Simulation summary

Calculations on rhombohedral InGaAs2 (R3m) with PBEsol (remark: without LO-TO splitting) yield a top zone-centre optical mode of 254 cm-1. With r2SCAN, we obtain for monoclinic LiCuGa2Se2S2 (C2) ((010) in-plane biaxial strain of +2.4%, no out-of-plane cell relaxation) (remark: without LO-TO splitting) a top zone-centre optical mode of 343 cm-1. Calculations on fluorite-type PtAl2 (Fm-3m) (sheared by +3.38% between the [001] and [110] axes) with PBEsol (remark: without LO-TO splitting) yield a top zone-centre optical mode of 299 cm-1. Calculations on orthorhombic LaCoO3 (Imma) with r2SCAN (remark: without LO-TO splitting) yield a top zone-centre optical mode of 683 cm-1. Measurements on LaCoO3 (R-3c) find a highest zone-centre phonon of 677 cm⁻¹ (Raman). Calculations on cubic CaSiO3 perovskite (Pm-3m) (+2% uniaxial strain along [001]) with HSE06 (remark: without LO-TO splitting) yield a top zone-centre optical mode of 756 cm-1. With MACE-MPA-0 (machine-learned potential), we obtain for tetragonal HfCoGe (P4/nmm) (remark: without LO-TO splitting) a top zone-centre optical mode of 252 cm-1. Calculations on hexagonal Ta4ZnAlN2 (P-6m2) with PBEsol (remark: without LO-TO splitting) yield a top zone-centre optical mode of 611 cm-1. Calculations on rhombohedral V3Mo3Ni2 (R32) with r2SCAN (remark: without LO-TO splitting) yield a top zone-centre optical mode of 310 cm-1. With PET-MAD-S 1.6 (machine-learned potential), we obtain for Tl2CdZnF6 (Fm-3m) (remark: without LO-TO splitting) a top zone-centre optical mode of 500 cm-1. With r2SCAN, we obtain for LaHO2 (P21/m) (remark: without LO-TO splitting) a top zone-centre optical mode of 3798 cm-1. Calculations on orthorhombic Si2Ge3C (Imm2) ((001) biaxial strain, ε = +0.5%) with PBEsol (remark: without LO-TO splitting) yield a top zone-centre optical mode of 641 cm-1. With r2SCAN, we obtain for tetragonal ZnTiN2 (I-42d) (sheared by +1.12% between the [001] and [100] axes) (remark: without LO-TO splitting) a top zone-centre optical mode of 771 cm-1. Calculations on cubic MgScZnSn (F-43m) with HSE06 (remark: without LO-TO splitting) yield a top zone-centre optical mode of 200 cm-1. With EAM (force field), we obtain for trigonal Mo4W5 (P-3m1) (sheared by +1.5% between the [1-100] and [0001] axes) (remark: without LO-TO splitting) a top zone-centre optical mode of 258 cm-1. With r2SCAN, we obtain for orthorhombic Sr4SSe3 (Cmmm) (in the Ba4SSe3 lattice) (remark: without LO-TO splitting) a top zone-centre optical mode of 155 cm-1. With r2SCAN, we obtain for Bi2O2Se (I4/mmm) (+3.6% shear strain between [100] and [001]) (remark: without LO-TO splitting) a top zone-centre optical mode of 438 cm-1.